Calculated properties

At the r2SCAN+SOC level, tetragonal WIr₂Al (No. 123) shows a DOS within ~0.2 eV of E_F of 0.209 states/eV per atom and an average v_F of 8.740 10⁵ m/s.
At the r2SCAN+D3(BJ) level, triclinic Ti₃SeO₈ (No. 1) shows a calculated largest energy gap near the Fermi level of 2.839 eV and a calculated highest occupied to lowest unoccupied eigenvalue gap of 2.839 eV.
At the DFT-PBEsol level, monoclinic silicon(IV) oxide (No. 14) shows a V/N of 14.8 A^3/atom. Measurements on SiO2 (P3221) find a volume of 12.56 Å³/atom (298 K, diffraction).
According to AM05, a neutral Hf-on-Te antisite (next to 1 Hf and 2 Zr) in a sheet of HfZrS2Te2 (36-atom cell, from the pure elements) (remark: doubtful: it includes the strain energy of another functional's geometry) has a defect formation enthalpy ΔH_f of 4.38 eV.
According to PET-OMat-S (machine-learned potential), a neutral N vacancy (site 1 of 3) in monoclinic Hf₅ZrN₅ (No. 12) (33-atom cell, chemical potentials of the pure elements) has a defect formation enthalpy ΔH_f of 3.26 eV.
At the DFT-r2SCAN level, hexagonal Al₂C (No. 194) shows a length of lattice vector a of 3.121 angstrom and a lattice parameter c of 9.332 angstrom.
At the DFT-PBEsol level, tetragonal Nb₄Mo₃Cr(110) (No. 123) (film 11.2 angstroms in thickness) shows a DOS within ~0.2 eV of E_F of 0.919 states/eV per atom.
At the WC level, Ag replacing Zn in cubic zinc monoxide (No. 216) (1/16 substitution) shows a net spin magnetic moment per cell of 0.993 Bohr magnetons and a maximum spin magnetic moment on a single atom of 0.248 Bohr magnetons.
According to DFT-HSE06, monoclinic Ni₂AlP (No. 14) (remark: doubtful: it includes the strain energy of another functional's geometry) has an E_form of -0.61 eV/atom.
At the DFT-r2SCAN level, orthorhombic Sc₇Co₂S₂(010) (No. 44) (film 13.5 angstroms in thickness) shows a specific surface energy of 1.96 J/m2.
According to WC, In replacing Mg in hexagonal Mg₂Ga (No. 194) (1/36 substitution) has a DOS within ~0.4 eV of E_F of 0.376 states/eV per atom.
According to r2SCAN+SOC, tetragonal Sc₅ZrRh₄ (No. 123) (remark: doubtful: it includes the strain energy of another functional's geometry) has an E_form of -0.85 eV/atom.
According to r2SCAN+D3(BJ)-ATM, a neutral Li vacancy (next to 5 Li, 4 N and 1 V) in tetragonal lithium nitridovanadate (No. 137) (48-atom cell, chemical potentials of the pure elements) (remark: doubtful: it includes the strain energy of another functional's geometry) has a defect formation enthalpy ΔH_f of 2.98 eV.
At the PET-MAD-S 1.6 (machine-learned potential) level, trigonal W₂TiSiC₄(11-20) (No. 156) (film 8.0 angstroms in thickness) shows a specific surface energy of 2.13 J/m2.
At the DFT-HSE06 level, a (100) slab of ScZrIn (film thickness ~8 Å) shows a DOS within ~0.2 eV of E_F of 0.690 states/eV per atom.
At the DFT-PBEsol level, neutral antisite Zr on the Pd sublattice in tetragonal Zr₂PdS₄ (No. 141) (supercell size: 28 atoms) (remark: doubtful) shows a net spin magnetic moment per cell of 0.405 Bohr magnetons and a maximum spin magnetic moment on a single atom of 0.029 Bohr magnetons.